NaBiO2 [C2/c] | r²SCAN (remark: no self-trapped carrier was found) | electron self-trapping energy: 0.00 eV | self-trapping energy of an electron on a metal or metalloid: 0.00 eV
calcium magnesium oxide (Ca₃MgO₄) [#221], (100) surface | r²SCAN | surface energy: 0.7 J/m2
Cd₁₆Mg₇CaSe₁₆S₈ [#6] | HSEsol | volume: 26 Å³/atom
bismuth manganese oxide (BiMn₂O₆) [#162] | r²SCAN | largest atomic moment: 2.42 μB | magnetisation: 0.00 T | lead of parallel spins over the best other order: -23 meV per magnetic atom
M'-LuTaO4 [P2/c] | a search for hops corrected in HSE06 (with a learned potential, which alone relaxed some or all structures) | migration barrier for interstitial Cu along the easiest path, by HSE06: 0.753 eV
iron aluminum silicide (Fe₄AlSi₃) [#123], Cu in an interstitial position | r²SCAN (remark: with one Fe atom pushed out of its site) | volume that one added Cu atom takes up: 24.9 Å³
tugarinovite (MoO₂) | r²SCAN | magnetic moment: 0.0 μB/atom
CaSi₇P₁₀ [#1] | DD-r2SCANH | excess of the least direct gap over the band gap by DD-r2SCANH: 0.12 eV
Zn5Al7 [P-3m1], (01-14) surface | r²SCAN | surface energy: 0.8 J/m2
Pd-Cu-Ga compound Pd₄CuGa [#12], species: O2 | r²SCAN | energy given off on taking up O2: 4.17 eV per molecule | mass that the first step takes up as O2: 1.3 %
strontium gallium bromide (Sr₂GaBr) [#63] | HSE06 | computed band gap: 0.0 eV
orthorhombic PdGe, (010) surface, slab: large | r²SCAN | adsorption energy of CO by r2SCAN: -0.773 eV
Cu23Sn6 [Fm-3m] | r²SCAN | formation energy: 0.1 eV/atom
Al₂GeTe [#122] | DD-RSH-CAM with spin-orbit coupling | computed band gap: 1.5 eV
Be₃₆C₃₆PN₇₁ [#42] | HSE06 | computed band gap: 4.0 eV
HgCu₂GeTe₂S₂ [#5], (001) surface | r2SCAN+rVV10 | surface energy: 0.5 J/m2
Ba-Ag-In-Sn compound BaAgInSn₂ [#107], (112) surface | r²SCAN | adsorption energy of whole CH4 in r2SCAN: -0.16 eV
n = 3 Ruddlesden–Popper Ti₃Sr₄O₁₀, Cs at the Sr position | the study of a defect (r2SCAN, along one configuration coordinate) | width of the defect's emission band at half its height, at 300 K: 0.72 eV | defect's Huang-Rhys factor: 22.3
Bi₂OTe₂ [#129] | HSE06 | computed least direct gap: 1.08 eV
double perovskite YSr₂SbO₆ | r2SCAN+rVV10 | elongation of the equilibrium shape: 1.01 | flatness of the equilibrium shape: 1.01 | share of the equilibrium shape on its main form of face: 27 % | mean surface energy of the equilibrium shape: 1.493 J/m² | formation energy of a 5 nm particle: -2.847 eV per atom | sphericity of the equilibrium shape: 0.93
Gd3GaN [Pm-3m], (110) surface | r²SCAN | surface energy: 1.1 J/m2
ordered CdTe₀.₂S₀.₈ [#160], (11-23) surface | r2SCAN+rVV10 | surface energy: 0.6 J/m2
vanadium silicide (V₅Si₃) [#140] | r²SCAN | volume: 13 Å³/atom [lab value: volume = 13.21 Å³/atom (diffraction)]
TiSi₂O₆ [#5] | HSEsol | volume: 15 Å³/atom